According to PBE, GaBAs₂ (P4̄m2) has an atomic volume of 18.5 Å³/atom.
According to PBE, CoPtNi (I4mm) has a net magnetization of 0.92 Bohr magnetons per atom.
According to HSE06@PBE, WTeS (Cm) has a calculated E_gap of 1.34 eV.
According to r2SCAN+rVV10, a neutral C interstitial (Cᵢ) in Ni₄GeSi₃ (Pm) (supercell size: 32 atoms) has a DOS within ~0.4 eV of E_F of 0.318 states/eV per atom.
At the LDA level, Sc₈Cu₃AgAl₄ (Pm3̄m) shows an atomic volume of 17.8 Å³/atom.
According to PBE+D3(BJ), gamma-indium monoselenide has an atomic volume of 29.2 Å³/atom.
According to PBE, a sheet of Sb2Se2Te has an ionization potential (IP) of 5.54 eV.
At the revPBE+D3(BJ) level, a (101̄0) slab of hexagonal close-packed aluminum (slab thickness = 12.3 Å) shows an E_vac − E_F of 3.96 eV. When Al (phase not stated) is measured, the work function is 4.28 eV (electrode, literature value used for barrier calculation).
At the SCAN level, Zr₂TiSi₃O₁₂ (P2) (remark: doubtful: it includes the strain energy of another functional's geometry) shows a formation energy per atom of -3.25 eV/atom.
According to PBE, MgTiO3 (C2/m) has a formation energy per atom of -2.93 eV/atom. Experiment gives MgTiO3 (R-3) a formation enthalpy of -1570 kJ/mol (298 K, Kubaschewski's thermochemical tables).
At the LDA level, a 2D sheet of 2H-vanadium disulfide (P6₃/mmc) (1 ML) (remark: doubtful: it includes the strain energy of another functional's geometry) shows a formation energy per atom of -1.06 eV/atom.
According to rev-vdW-DF2, a 2D sheet of boron nitride (Fmm2) (thickness of 4 layers) has a cleaving energy of 0.37 J m⁻².
At the HSE06 level, a neutral vacant O site (VO) (next to 1 O, 1 Pb and 2 Ti) in PbTi₃O₈ (Cmmm) (supercell size: 24 atoms) shows a calculated largest E_g near the Fermi energy of 2.878 eV and a calculated energy of the lowest unoccupied state relative to the highest occupied state of 2.878 eV.
At the PBE level, a neutral Si vacancy (next to 1 Co and 3 Ni) in V3Co2NiSi3 (P3m1) (36-atom cell) shows a mean outward displacement of first-shell atoms from the defect site of 0.045 Å and a largest atomic shift in the host crystal of 0.083 Å.
According to r2SCAN, Sn₃Si (P4̄m2) has a DOS within ~0.4 eV of E_F of 0.044 states/eV per atom.
At the LDA level, In₃P₂As (P3m1) shows an a-axis length of 4.161 Å and a lattice parameter c of 20.54 Å.
At the PET-OMat-S (machine-learned potential) level, Ti substituting for Zr in rock-salt ZrC (Fm-3m) (1 in 16) shows a substitution energy of 0.57 eV.
According to AM05, a film, in (001) orientation, of Fe₂Ni₃ (~13 Å thick ({110} of the parent cubic lattice)) has a net magnetization of 1.50 Bohr magnetons per atom.
According to PBE, a (010) slab of Pt₂GeSi (P2₁/m) (slab thickness = 7.4 Å) has an E_vac − E_F of 4.71 eV.
At the PBE level, PdNiGe₂ (Pmn2₁) shows an atomic volume of 15.2 Å³/atom.
According to r2SCAN+rVV10, a (001) slab of HT-clinoenstatite magnesium metasilicate (slab thickness = 4.9 Å) has an ionization potential (IP) of 6.02 eV.
At the LDA level, a (112̄0) slab of In₂AlSb₂As (P3m1) (slab thickness = 11.1 Å) shows an ionization potential (IP) of 4.91 eV.
At the PBE level, a (110) slab of gallium(III) sulfide (Imm2) (slab thickness = 13.7 Å) shows an ionization potential (IP) of 6.40 eV.
According to PBE, the (100) surface of Ru2GeSi (P21) (14.4 Å film) has a mean nearest-neighbour (NN) spacing of 2.439 Å, a slab thickness between the outermost nuclei of 12.93 Å and a minimum interatomic distance of 2.390 Å.
At the PBEsol level, Ge7C (P3m1) shows an a-axis length of 3.829 Å and a lattice parameter c of 12.68 Å.
According to r2SCAN, a neutral Cl vacancy (site 2 of 2) in K5Cl4I (C2/m) (30-atom cell) (remark: doubtful) has a total spin magnetic moment of the cell of 1 μ_B.
At the PET-OMat-S (machine-learned potential) level, a neutral vacant S site (VS) (next to 5 Mg and 1 Zn) in Mg₄ZnS₅ (C2/m) (30-atom cell, chemical potentials of the pure elements) shows a ΔE_f of 3.12 eV.
According to MACE-MPA-0 (machine-learned potential), MgCdPbO₄ (Imma) has a formation energy per atom of -1.56 eV/atom.
According to r2SCAN, GeSi₂C₂Sn (I4̄m2) (remark: doubtful: it includes the strain energy of another functional's geometry) has a formation energy per atom of 0.43 eV/atom.
At the HSE03 level, K3NaTeSeO8 (P3m1) shows a calculated E_gap of 4.51 eV.
According to HSE06, a (001) slab of low cristobalite (silica) (slab thickness = 6.9 Å) has a calculated E_gap of 5.35 eV. Experiment gives bulk SiO2 (quartz, P3121) a band gap of 9.0 eV (approximate).
At the PBEsol level, a (101̄0) slab of Zr₂TaC₃ (P3̄m1) (slab thickness = 8.4 Å) shows an E_vac − E_F of 3.61 eV.